Compound & Symmetry & Case & observed & Method & Remark & Result \\
\hline
L21 Co$_{2}$FeSn & - & - & - & PET-OMat-S (machine-learned potential) & - & mean atomic volume 13 Å3/atom \\
Zr$_{2}$Si & #140 & (001) biaxial strain, ε = +1.6% & - & mBEEF & - & density of states within about 0.2 eV of the Fermi energy 0.446 states/eV per atom; E$_{strain}$ 7.896 meV per atom; average in-plane normal stress (+ tensile, − compressive) 4.199 GPa \\
SrMgSF$_{2}$ & #99 & - & - & AM05 & doubtful & hole effective mass (harmonic mean over directions) 0.838 m_e \\
HgZn$_{3}$S$_{4}$ & #8 & at 1 GPa & - & HSE06 & - & unit-cell parameter a 14.47 Å; b lattice parameter 3.888 Å; c lattice constant 6.764 Å; volumetric mass density 5.170 g/cm³; mean nearest-neighbour (NN) spacing 2.364 Å; shortest Hg–X distance (X in the first shell) 2.499 Å \\
KMgAgTe$_{2}$ & #119 & - & - & PBEsol & - & Θ$_{D}$ (elastic) 145.6 K \\
ZrTaAg & #129 & - & - & r2SCAN & - & phonon-limited basal-plane resistivity at 300 K 27.67 μΩ cm; phonon-limited electrical resistivity ρ$_{c}$ at 300 K 40.75 μΩ cm; electron-phonon coupling strength λ 0.636; mean free path l$_{e}$ of conduction electrons at 300 K 3.930 nm \\
Nb$_{6}$MoW$_{2}$Pt$_{3}$ & #71 & - & - & PET-OMat-S (machine-learned potential) & doubtful: the cells may differ in a second way, such as a distortion that only some of them made, so their differences needn't come from the stated change & highest phonon frequency at q = 0 for the cell used in the calculation 210.0 cm⁻¹ \\
Sr6SiGeO2 & Imm2 & - & - & HSE06 & - & highest phonon frequency at q = 0 for the cell used in the calculation 345.5 cm⁻¹; formation energy referenced to the Imma phases of Sr$_{3}$SiO and Sr$_{3}$GeO 0.085 meV per atom \\
CdZrIrNi & #216 & - & - & r2SCAN & - & volumetric mass density 11.57 g/cm³; mean nearest-neighbour (NN) spacing 2.767 Å; unit-cell parameter a 6.390 Å; mean bond length between the Cd site and its 8 nearest neighbours 2.767 Å \\
V$_{3}$Mo$_{3}$Au$_{2}$ & #155 & - & - & PBEsol & - & Θ$_{D}$ (elastic) 357.2 K \\
Cu$_{4}$Sn$_{2}$Se$_{3}$STe$_{2}$ & #1 & - & - & HSE06 & - & mean atomic volume 25 Å3/atom \\
NbCrMo & Imma & - & - & r2SCAN & - & mean atomic volume 15 Å3/atom \\
MnWB$_{4}$ & #71 & - & - & HSE06 & doubtful: the cell and its end members may not have kept one structure & formation energy referenced to the P6/mmm phases of MnB$_{2}$ and WB$_{2}$ -97.44 meV per atom \\
Ni$_{2}$SiO$_{4}$ & #227 & - & volume 9.30 Å³/atom (296 K, diffraction) & Hartree-Fock & - & mean atomic volume 10 Å3/atom \\
Mg$_{2}$SeTe & #122 & (100) biaxial strain, ε = +0.75% & - & r2SCAN & - & mean atomic volume 30 Å3/atom \\
Zn$_{2}$SnSiAs$_{4}$ & #121 & at 1.5 GPa & - & HSE06 & - & lowest q = 0 optical phonon frequency ν$_{opt}$ (minus sign if imaginary) 69.57 cm⁻¹ \\